Calculated properties

Formula; Symmetry; System; lab value; Method; Remark; Result
titanium zirconium oxide TiZrO4; I-4m2, No. 119; -; TiZrO4 (alloy, Pbcn): band gap 3.65 eV (diffuse reflectance at room temperature); DFT (PBEsol); -; calculated band-gap energy 2.2 eV
GeSi4C5; Cm; As substituting for C (site 4 of 5), 1 in 15; -; DFT (PBE); -; "calculated width of the largest electronic gap close to EF 1.204 eV; calculated occupied-unoccupied gap 0.000 eV"
strontium tantalum niobium oxide Sr3Ta2NbO9; P-3m1, No. 164; -; -; r²SCAN+rVV10; -; "DOS within ~0.4 eV of EF 0.225 states/eV per atom; alloy formation enthalpy from the Pm-3m parent compounds SrTaO3 and SrNbO3 -8.806 meV atom⁻¹"
Zr2N; P42/mnm; (100) surface, 13.4 Å film; -; CHGNet 0.3.0 (machine-learned potential); -; specific surface energy 1.2 J/m2
zinc lanthanum titanium oxide ZnLa2TiO6; R-3, No. 148; neutral Zn on the La site, 30-atom cell; -; DFT (PBE); -; "average outward displacement of the defect's nearest neighbors -0.317 angstrom; maximum host-atom displacement 0.322 angstrom"
fcc Co; -; (111)-oriented surface, 18.3 Å film; -; DFT (PBE); -; magnetization M 1.7 Bohr magnetons per atom
Ge3Si; P3m1, No. 156; neutral Cu interstitial defect, 36-atom cell, Ge-rich; -; DFT (PBE); -; formation enthalpy 1.4 eV
HfSiO4; Cmmm, No. 65; substitutional Ga on the Si site, 1 in 4; -; MACE-MPA-0 (machine-learned potential); -; substitution energy E_sub 2.8 eV
magnesium tin zinc oxide Mg2SnZnO4; P4/mmm, No. 123; -; -; DFT (PBEsol); -; DOS within ~0.4 eV of EF 0.118 states/eV per atom
NaLiV2O6; C2/c; (001) surface, 8.0 Å film; -; DFT (PBEsol); -; ionization energy 7.5 eV
A15 Ti3Ir; Pm-3n; Pd substituting for Ir, 1 in 8; -; DFT (PBEsol); -; DOS within ~0.4 eV of EF 1.331 states/eV per atom
InVC2; R3m; (11-20) surface, 6.8 Å film; -; DFT (PBEsol); -; CBM depth below vacuum 3.9 eV
Zn-Ti-Ir compound ZnTiIr2; Fm-3m, No. 225; substitutional W on the Ti site, 25% W; -; AM05; doubtful; DOS within ~0.4 eV of EF 0.565 states/eV per atom
hcp Cu; -; (0001)-oriented surface, 6.2 Å film; Cu (Fm-3m): mean surface energy 1.67 J/m²; DFT (PBEsol); -; specific surface energy 1.6 J/m2
hafnium zirconium titanium nitride HfZr2Ti3N6; Cm, No. 8; substitutional S on the N site (next to 1 Hf, 3 Ti and 2 Zr), 16.7% S; -; rev-vdW-DF2; -; DOS within ~0.4 eV of EF 0.418 states/eV per atom
magnesium cadmium zinc selenide MgCd2ZnSe4; P1, No. 1; substitutional Al on the Cd site (site 2 of 2), 1 in 8; -; DFT (PBEsol); -; "unit cell dimension a 4.203 angstrom; lattice parameter b 7.283 angstrom; lattice parameter c 7.243 angstrom; ⟨dNN⟩ (dopant site, 4-fold coordination) 2.423 angstrom; ΔV_atom/V_atom -0.351 %"
B3PAsSb; P3m1, No. 156; -; -; DFT-LDA; -; "unit cell dimension a 3.414 angstrom; lattice parameter c 8.381 angstrom; density ρ 5.106 g/cm3; mean nearest-neighbour distance 2.024 angstrom; shortest interatomic contact 1.940 angstrom"
Ti2TaPd3Si3; Amm2; -; -; SevenNet-0 (machine-learned potential); -; V/N 15 A^3/atom
Co-Rh compound CoRh; P4/mmm, No. 123; (110)-oriented surface, 7.5 Å film; -; DFT (PBE); -; "DOS within ~0.2 eV of EF 1.653 states/eV per atom; degree of spin polarisation around EF -21.50 %; highest spin magnetic moment among all atomic sites 1.863 μB"
CaSiGe; R3m; -; -; AM05; doubtful: it includes the strain energy of another functional's geometry; alloy formation enthalpy from the R-3m parent compounds CaSi2 and CaGe2 15.87 meV atom⁻¹
aluminum nitride AlN; -; neutral N self-interstitial, 36-atom cell; -; DFT (PBEsol); -; maximum host-atom displacement 0.618 angstrom
SnGe2Si3N8; C2, No. 5; neutral N vacancy defect (site 1 of 4), 28-atom cell, from the pure elements; -; MACE-MPA-0 (machine-learned potential); -; formation enthalpy 3.0 eV
SnSi5C4Ge2; P3m1, No. 156; neutral Si vacancy defect (site 3 of 5), 36-atom cell; -; DFT (PBE); -; DOS within ~0.4 eV of EF 0.118 states/eV per atom
Au-Ag-In compound AuAg4In3; P-6m2, No. 187; substitutional Cd on the In site (next to 12 In), 1 in 12; -; DFT (PBE); doubtful; DOS within ~0.4 eV of EF 0.302 states/eV per atom